Ti2NiAl5 in P2, No. 3 by PET-OMat-S (machine-learned potential) => atomic volume 15.4 Å^3/atom
W2MoReS8 in P3m1, +1.5% shear strain between [1-100] and [0001] by r2SCAN+D3(BJ) => electronic DOS in a window of about ±0.4 eV centered on the Fermi energy 0.277 states/eV per atom, strain energy 0.225 meV per atom, σ_shear 0.268 GPa
ordered Cd0.5Hg0.5Te in P3m1, No. 156, +1% isotropic strain within the (0001) plane by GGA-PBEsol => lattice constant a 4.642 angstrom, c-axis lattice parameter 7.475 angstrom, mass density 6.763 g/cm^3, avg. NN distance rNN 2.828 angstrom, min. Cd–1NN distance 2.827 angstrom, maximum first-shell bond length around cadmium 2.827 angstrom
demicheleite-(I) (BiSI) by r2SCAN+rVV10 => atomic volume 31.0 Å^3/atom [experimental value: volume 29.62 Å³/atom (diffraction)]
SC16 GaAs in Pa-3 by GGA-PBEsol (remark: without LO-TO splitting) => highest-frequency Γ mode without LO–TO splitting 249 1/cm [experimental value: GaAs (F-43m): highest zone-centre phonon 269.1 cm⁻¹ (polycrystal, 295 K, micro-Raman)]
ScNb2 in P6_3/mmc, No. 194 by r2SCAN+rVV10 => calculated bandgap energy 0.00 eV
Ni3TeO6 in R3 by r²SCAN => largest atomic spin magnetic moment 1.666 μB [experimental value: ordered moment 2.03 μB (for Ni, neutron powder diffraction)]
InGaAl2N4 in P-42m, No. 111, sheared by +6.75% between the [110] and [001] axes by GGA-PBEsol => electron effective mass 0.20 m₀